Simulation summary

compound	space group	case	theory	mean atomic volume [Å^3/atom]	measured
Ti2Sr2O5	Pmmm	-	DFT-PBEsol	13.1	-
Sr3Sb2O8	R-3m	-	DFT-PBEsol	15.7	-
Ag2ScO4	I41/a	-	DFT-PBEsol	11.3	-
Au2Pd	Fmmm	-	DFT-r2SCAN	16.7	-
Ag3NO4	P-43m	-	optPBE-vdW	13.6	-
In3S4	Fd-3m	under uniaxial strain of +0.5% in the [001] direction	DFT-PBEsol	23.7	unstrained In3S4 (Fd-3m): volume 22.02 Å³/atom (diffraction)
YGeTaO6	P-31c	-	DFT-PBEsol	12.1	-
Mn3Na2Cl8	R-3m	ferromagnetic alignment	optPBE-vdW	24.1	Mn3Na2Cl8 (R-3m): volume 24.19 Å³/atom (diffraction)
Si2GeSn	P2/m	ε_biax = +1% in the (010) plane	r²SCAN-L	24.5	-
MoRu2AlN4	P3m1	-	MACE-MPA-0 (machine-learned potential)	9.6	-
Hf2O3	C2/m	-0.75% uniaxial strain along [010]	DFT-r2SCAN	12.8	-
Zn2HgCdS3Se	Cm	-	PET-OMat-S (machine-learned potential)	24.1	-
Ta2PdTe5Se	Cm	-	rVV10	27.8	-
CoVSi	F-43m	-	SevenNet-l3i5 (machine-learned potential)	13.5	CoVSi (Pnma): volume 12.23 Å³/atom (293 K, diffraction)
YLiPo2	R-3m	-	TM	29.7	-
C34H24O2	C2/c	-	r²SCAN+D4	9.5	-
CuIr6Fe	P4/mmm	-	DFT-r2SCAN	13.8	-
CuSr2O2I	R-3m	-	DFT-HSE06	24.1	-
AuNi	R-3m	-	MACE-MPA-0 (machine-learned potential)	14.8	-
BeZnSn2As4	I-4	-	DFT-r2SCAN	23.7	-
C40 vanadium disilicide	P6422	-	DFT-PBEsol	12.5	volume 12.82 Å³/atom (diffraction)
Na2SrCaMg2Si2N6	C2	-	DFT-HSE06	12.6	-
He	Fm-3m	at 4 GPa	DFT (LDA)	7.3	-
GaIn2S	Cmcm	ε_biax = -3% in the (010) plane	DFT-PBEsol	21.4	-